GW (G0W0 from PBEsol) predicts that LiZnP (F-43m) (-1.5% uniaxial strain along [001]) has a calculated direct gap Eg,dir of 2.368 eV.
Experimentally, unstrained SrS (NaCl type, Fm-3m) has a smallest direct gap of 4.83 eV (single crystal, 2 K, direct gap at X point). DFT-PBEsol gives B1 SrS (+4.5% biaxial (111) strain at constant perpendicular cell length) a calculated direct gap Eg,dir of 2.855 eV.
Experiment gives Zr (Im-3m) a volume of 23.72 Å³/atom (diffraction). DFT (r2SCAN) predicts that face-centered cubic Zr has a volume of 23.3 Å^3/atom.
AM05 gives Cu3Al2RhO6 (C2/m) (remark: doubtful: it includes the strain energy of another functional's geometry) an E_mix (ref. CuRhO2 and CuAlO2, both R-3m) of -9.732 meV/atom.
DFT (r2SCAN) predicts that Zr3NbN4 (Cmmm) has a formation enthalpy of -1.74 eV per atom.
DFT (r2SCAN) gives AuLi (P63/mmc) a lowest zone-centre optic mode frequency (negative when imaginary) of 79.33 cm⁻¹.
Experimentally, unstrained CdS (cubic, F-43m) has a band gap of 2.5 eV (direct). DFT-PBE predicts that zinc-blende CdS (F-43m) ((110) in-plane biaxial strain of +1.5%) has a calculated bandgap energy of 1.06 eV.
PET-OMat-S (machine-learned potential) predicts that InBN2 (P-4m2) (remark: without LO-TO splitting) has a maximum zone-center phonon frequency (no LO-TO splitting) of 869 cm⁻¹.